formula; space group; case; method; remark; result; lab value
PtSrAs; P6₃/mmc, No. 194; uniaxially strained by -3.6% along [11̄00]; PET-OMat-S (machine-learned potential); without LO-TO splitting; maximum zone-center phonon frequency (no LO-TO splitting) 214 cm⁻¹; -
TlCl; Cmcm, No. 63; (100) biaxial strain, ε = +1%; GGA-PBEsol; -; average volume per atom 29.3 Å³ per atom; unstrained TlCl (Pm-3m): volume = 29.68 Å³/atom (diffraction)
h-MgO; P63/mmc; -; GGA-PBEsol; -; "length of lattice vector a 3.494 Å; c-axis lattice parameter 4.194 Å; crystal density 3.019 g/cm³; average nearest-neighbor distance 2.017 Å; d_min(O–first shell) 2.017 Å; distance from oxygen to the furthest atom in its first coordination sphere 2.097 Å"; MgO (magnesia, Fm-3m): density = 3.58 g/cm³
rock-salt InN; Fm-3m; -; PET-MAD-S 1.6 (machine-learned potential); -; "GH 105.9 GPa; Hill-averaged Young's modulus 267.3 GPa; relative energy vs. the wurtzite polymorph 162.6 meV per atom; VRH Poisson's ratio 0.262; aggregate compressional wave velocity VP 6.220 km/s; S-wave velocity of the polycrystalline material 3.531 km/s"; -
CuZr; Pm-3m; -; LDA; -; average volume per atom 16.2 Å³ per atom; -
PtSnTaS₆; P3m1, No. 156; at 3 GPa; rev-vdW-DF2; -; density of states within about 0.2 eV of the Fermi energy 0.231 states/eV per atom; -
ordered LiTa₀.₅Nb₀.₅O₃; R3, No. 146; uniaxially strained by +2.4% along [112̄0]; RPBE; -; hole eff. mass (directional harmonic avg.) 2.034 m_e; -
WSe₂; -; isolated sheet; r²SCAN; -; ionization potential (IP) 5.34 eV; -